Cu2NiO4 (space group Imma) by MACE-MPA-0 (machine-learned potential) (remark: doubtful: it relaxed to a cell whose proportions differ from the given one's by over 8%) → volume 10.2 Å³/atom
Cd$_3$SeTe$_2$ (space group P3m1, #156), P3m1 chemical order, 33% hetero-pairs by HSE06@PBE → theoretical min. direct gap 1.010 eV
selenium (space group P3$_1$21, #152), biaxially strained by +0.75% in the (0001) plane by DFT-LDA → harmonic average of the effective mass of holes over crystal directions 0.227 m₀ [observed: unstrained Se (trigonal, P3121): hole mass = 1.4 m_e (density-of-states)]
tantalum chromium nitride TaCrN$_2$ (space group Pmm2, #25) by PET-OMat-S (machine-learned potential) → G$_H$ 183.7 GPa, VRH Young's modulus 452.8 GPa, Hill-averaged Poisson ratio 0.233, aggregate compressional wave velocity V$_P$ 6.829 km/s, shear sound speed (polycrystalline) 4.031 km/s, Debye temperature from elastic wave velocities 626.0 K
Fe-Co-Ni compound Fe$_2$CoNi (space group Pmmm, #47), biaxially strained by +1% in the (001) plane by DFT-LDA → near-Fermi-level density of states (DOS, window half-width ≈ 0.2 eV) 1.644 states/eV per atom, avg. Fermi velocity v$_F$ 2.012 10⁵ m/s, spin polarisation in the vicinity of the Fermi level 36.10 %, largest local spin magnetic moment μ$_{spin}$ 1.758 Bohr magnetons, strain energy 3.320 meV atom⁻¹, mean in-plane stress (negative in compression) 5.180 GPa
Li2MgPb (space group P63/mmc), -2.4% biaxial strain in the (10-10) plane by HSE → theoretical bandgap energy 0.00 eV
L12 zirconium trialuminide by vdW-DF-cx → volume 17.0 Å³/atom [observed: ZrAl3 (I4/mmm): volume = 17.26 Å³/atom (diffraction)]
HfTa$_3$Si$_3$Ge (space group Pm, #6) by GGA-PBE → formation energy per atom -0.41 eV atom⁻¹